Computed values

hexagonal iron palladium (No. 187) by rVV10 => magnetization M 1.59 Bohr magnetons per atom [measured: FePd (alloy, Fm-3m): saturation moment per atom = 1.685 μB (magnetic induction)]
tetragonal VFe3N (No. 123), -1.5% biaxial strain in the (110) plane, other dimensions held by r2SCAN (remark: doubtful) => magnetization M 1.14 Bohr magnetons per atom
tetragonal FeCo2Ni (No. 123) by LDA => magnetization M 1.47 Bohr magnetons per atom
cubic iron (No. 229), started as bcc by WC => magnetization M 1.99 Bohr magnetons per atom [measured: saturation moment per atom = 2.2 μB (bcc)]
rhombohedral FeAg (No. 166), +0.8% biaxial strain in the (10-10) plane by PBE => magnetization M 1.42 Bohr magnetons per atom
tetragonal CdFeO2 (No. 123) by LAK => magnetization M 1.01 Bohr magnetons per atom
orthorhombic CsCoGeO4 (No. 33) by PBE+U => magnetization M 0.00 Bohr magnetons per atom
tetragonal Sr2ZrRuO6 (No. 87), on the lattice of Sr2HfZrO6 by vdW-DF => magnetization M 0.20 Bohr magnetons per atom
CrFe2Ni (P4mm) by LDA => magnetization M 0.65 Bohr magnetons per atom
half-Heusler DyPtBi, -1% biaxial strain in the (001) plane by PBE (remark: doubtful: the cells may be in different spin or electronic states, so their differences needn't come from the stated change) => magnetization M 1.60 Bohr magnetons per atom
tetragonal Ag2GaFeTe4 (No. 82) by BLYP => magnetization M 0.44 Bohr magnetons per atom
tetragonal Pb2CoHgO4 (No. 123) by WC => magnetization M 0.23 Bohr magnetons per atom